compound  space group  functional  remark  result  experiment
orthorhombic Na3BO3  Cmcm, No. 63  PBE  -  net moment 0.00 μB/atom  -
Gd3Ni3IrGa2  C2/m  r2SCAN  -  energy of formation -0.56 eV/atom  -
cubic Rb2ThI6  Fm-3m, No. 225  r2SCAN+rVV10  -  volume 46.4 Å³/atom  -
trigonal Li2SrSiO4  P3_121, No. 152  r2SCAN  -  density 3.56 g/cm³; energy above competing phases -20 meV/atom; cohesive energy 5.52 eV/atom  -
Fe(SeO4)F  C2/c  r2SCAN+U  -  energy of formation -1.34 eV/atom  -
orthorhombic GdNiZnGa3  Cmcm, No. 63  a learned potential, at 300 K with vibrations, on a structure that the potential relaxed and DFT didn't  -  volume at 300 K with vibrations by a learned potential 17.03 Å³ per atom  -
RbVF3  P63/mmc  PBE  -  net moment 0.00 μB/atom  -
rhombohedral Sr2PbV2O8  R3m, No. 160  r2SCAN  -  volume 14.2 Å³/atom  -
tetragonal Ca2Eu3Br4F6  I4mm, No. 107  r2SCAN+rVV10  the magnetic order is undecided  net moment 1.40 μB/atom  -
Ba2MnFeO6  Cc  r2SCAN+U  -  largest atomic moment 3.31 μB; magnetisation 0.00 T; lead of parallel spins over the best other order -21 meV per magnetic atom  -
rhombohedral Ra2FeMoO6  R-3m, No. 166  r2SCAN  -  density 8.10 g/cm³; cohesive energy 5.51 eV/atom; states at Fermi level 0.12 per eV per atom  -
orthorhombic NaLiAuBi  Amm2, No. 38  PBE  -  volume 24.9 Å³/atom  -
rhombohedral Fe15Ni  R-3m, No. 166  r2SCAN  -  volume 11.7 Å³/atom  -
cubic CsSrCl3  P2_13, No. 198  r2SCAN  -  volume 38.4 Å³/atom  -
hexagonal PaAuZn  P6_3/mmc, No. 194  r2SCAN  -  volume 20.1 Å³/atom  -
L11 AgSbTe2  -  r2SCAN+rVV10  -  bulk modulus 57 GPa  AgSbTe2 (rocksalt (B1), disordered Ag/Sb, Fm-3m): bulk modulus 45 GPa (powder, 300 K, high-pressure X-ray diffraction)
monoclinic Rb2GaTiCl6  C2/m, No. 12  r2SCAN+U  -  largest atomic moment 0.84 μB; magnetisation 0.04 T; lead of parallel spins over the best other order 0.0 meV per magnetic atom  -
tetragonal MnNiAs  P4/nmm, No. 129  r2SCAN  -  net moment 0.00 μB/atom  -
monoclinic K2HAsO4  P2_1, No. 4  r2SCAN  -  bulk modulus 34 GPa  -
rhombohedral LaYIr3Si  R-3m, No. 166  r2SCAN  -  shear modulus 56 GPa; Young's modulus 152 GPa  -
orthorhombic FeCo5Ge6  Cmmm, No. 65  r2SCAN  -  largest atomic moment 2.44 μB; magnetisation 0.25 T; size of the spin polarisation at Fermi level 14 %; lead of parallel spins over the best other order 18 meV per magnetic atom  -
cubic BaSc2F8  Fm-3m, No. 225  r2SCAN  -  net moment 0.00 μB/atom  -
Na2RuO4  P-62m  r2SCAN  -  volume 12.9 Å³/atom  Na2RuO4 (P21/c): volume 12.77 Å³/atom (293 K, diffraction)
Tc2NCl5  Cmcm  r2SCAN  -  volume 22.1 Å³/atom  -